formula; symmetry; system; theory; remark; result; experimental value
Cs6K7; P63/mmc; (10-11) surface; r2SCAN+rVV10; -; surface energy per unit area 0.12 J/m^2; -
I12PSc7; #148; -; HSE06; -; "calculated Eg^dir 0.34 eV; calculated electronic band gap Eg with SOC included 0.34 eV"; -
Ba2InSe4; #14; -; r2SCAN+rVV10; -; total magnetic moment per atom 0.00 Bohr magnetons per atom; -
Al7RuW12O48; P1; -; r2SCAN; -; cell volume per atom 15.6 A^3/atom; -
B1 yttrium bismuthide; -; -; HSE06; -; calculated energy gap 0.00 eV; band gap 0 eV (metallic, no gap)
ZnInAlO4; Cmcm; -; r2SCAN; -; cell volume per atom 11.5 A^3/atom; -
PbZrF6; Cmme; (110) surface; r2SCAN; -; surface energy per unit area 0.39 J/m^2; -
CdZn3S4; P-43m; interstitial H; the study of a defect (r2SCAN, against HSE06's band edges); -; defect formation energy at mid-gap under the most favorable growth conditions 1.70 eV; -
AlAuS4Zn2; #121; -; r2SCAN+rVV10; -; ΔHf -0.84 eV atom⁻¹; -
CsBiO2; C2/c; -; HSE06; -; calculated energy gap 3.39 eV; -
Ge63Ru; #215; -; HSE06; -; calculated energy gap 0.79 eV; -
β-V2N; P-31m; -; r2SCAN; -; K0 287 GPa; -
Zr2PdSb3; P-4m2; -; LDA; -; cell volume per atom 21.3 A^3/atom; -
TiW7; #229; gallium interstitial (Ga(i)); r2SCAN; -; "Ga binding energy (one added atom) -7.43 eV; volume change on inserting one Ga atom 21.3 Å3; net cell magnetic moment change ΔM for one added Ga atom 0.00 μ_B"; -
LaPdTl; #189; (11-21) surface plane; r2SCAN; -; "adsorption energy E_ads of H at the r2SCAN level -0.54 eV; adsorption energy E_ads of S at the r2SCAN level -2.468 eV; r2SCAN adsorption energy of H relative to that of S 1.93 eV"; -
LaPd2Sb2; #129; -; r2SCAN+rVV10; -; ΔHf -0.96 eV atom⁻¹; -
FeNi4; #87; -; r2SCAN; -; mean energy for a set of vacant lattice sites 1.59 eV; -
AuIrSe4; #10; -; r2SCAN+rVV10; -; cell volume per atom 21.6 A^3/atom; -
Hf2Si2Ta; #127; (211) surface plane; r2SCAN; -; N2 adsorption energy ΔE_ads in the molecular state from r2SCAN -2.24 eV; -
Al2SiTe; #122; -; an optimally tuned hybrid with spin-orbit coupling; -; calculated energy gap 1.56 eV; -
Cd5ZnO6; C2/m; -; r2SCANh; -; total magnetic moment per atom 0.00 Bohr magnetons per atom; -
B3Ni5; #140; -; r2SCAN; -; "shear modulus 98 GPa; E 262 GPa"; -
BiHfSc; #139; spin-restricted; r2SCAN+rVV10; -; cell volume per atom 23.5 A^3/atom; -
BaTiO3; Amm2; -; the study of doping limits (r2SCAN, against HSE06's band edges); -; "n-type doping limit below the conduction band minimum -0.67 eV; p-type doping limit relative to the valence band maximum 1.04 eV; lower of the n-type and p-type doping limits -0.67 eV"; -
Al6C18ClTa24; #189; spin-restricted; r2SCAN; -; cell volume per atom 12.8 A^3/atom; -
CrMoZr; #74; -; r2SCAN; 56% if the elements aren't told apart; percentage of total facet area from the dominant form in the equilibrium morphology 28.8 %; -
Ga2Ni4Ti3; #164; (0001) surface plane, spin-restricted; r2SCAN; -; surface energy per unit area 1.98 J/m^2; -
Bi3InSn2Se8; C2/m; -; r2SCAN+rVV10; -; "ρ 6.74 g cm⁻³; E_hull (compound itself excluded from the hull) 8 meV per atom; cohesive energy of the solid 3.24 eV atom⁻¹"; density 6.954 g/cm³ (monoclinic, calculated from X-ray cell)
CsErTe3Zn; #63; -; r2SCAN+rVV10; -; cell volume per atom 35.2 A^3/atom; volume 35.01 Å³/atom (153 K, diffraction)
As15Be16P16SbSi16; #1; -; r2SCANh; -; "calculated electronic band gap Eg with SOC included 1.69 eV; ρ 3.40 g cm⁻³; E_hull (compound itself excluded from the hull) 11 meV per atom"; -
Zn4Si2O7(OH)2·H2O; #44; -; r2SCAN+rVV10; -; cell volume per atom 11.4 A^3/atom; volume 11.53 Å³/atom (diffraction)
Nb6ReAu; Pm-3; (111) surface; r2SCAN; -; vacuum work function 3.82 eV; -